formula & space group & system & theory & result & experimental value \\
\hline
TiFe2Al5 & I4/mmm & - & DFT-r2SCAN & formation enthalpy -0.32 eV atom⁻¹ & - \\
NaSrBi & P-62m & - & HSEsol & net spin moment 0.00 Bohr magnetons per atom & - \\
La2O3Te & Cc & - & r²SCAN+rVV10 & calculated direct gap Eg^dir 2.09 eV & - \\
ditellurium bromide (Te2Br) & Cm & - & r²SCAN+rVV10 & density 5.39 g cm⁻³; crystal binding energy relative to isolated atoms 2.32 eV atom⁻¹ & Te2Br (Pnma): density = 5.8 g/cm³ (single crystal, X-ray density, X-ray diffraction) \\
RbNa5O3 & P3m1 & - & DFT-PBE & net spin moment 0.00 Bohr magnetons per atom & - \\
Cs5Pt4Tl & P-42m & - & DFT-r2SCAN & mean atomic volume 51.6 Å³/atom & - \\
Li2ZnH4 & Fd-3m & - & DFT-r2SCAN & formation enthalpy -0.26 eV atom⁻¹ & - \\
cubic strontium fluoride & - & - & DD-r²SCANH with spin-orbit coupling & offset of the lowest direct gap above the band gap computed with DD-r²SCANH 0.05 eV & - \\
NaCr(SO4)2 & C2/m & - & r²SCAN+U & highest magnetic moment on any atom 2.43 Bohr magnetons; saturation magnetisation μ_0M_s 0.00 T; energy advantage of parallel spin alignment over the best alternative arrangement -3 meV per magnetic atom & - \\
RbKPd2F6 & P4/mmm & - & DFT-r2SCAN & highest magnetic moment on any atom 1.21 Bohr magnetons; saturation magnetisation μ_0M_s 0.00 T; energy advantage of parallel spin alignment over the best alternative arrangement -379 meV per magnetic atom & - \\
beta-bismuth monoiodide & C2/m & - & r²SCAN+rVV10 & net spin moment 0.00 Bohr magnetons per atom & - \\
phenakite-type FLiBe & - & - & DFT-r2SCAN & mean atomic volume 10.7 Å³/atom & volume = 10.82 Å³/atom (diffraction) \\
NiMnSe2 & P-3m1 & double counting: following, kelvin: 600 & PBEsol+DMFT at 600 K & magnetic-ion contribution to the states at the poorer edge of that gap 0.0 % & - \\
Sr2ZrTiO6 & I4/m & - & DFT-r2SCAN & mean atomic volume 12.9 Å³/atom & - \\
Ag2FeSnS4 & I-42m & - & DFT-r2SCAN & net spin moment 0.00 Bohr magnetons per atom & - \\
RbNa2AuS2 & C2/c & - & DFT-HSE06 & mean atomic volume 26.0 Å³/atom & - \\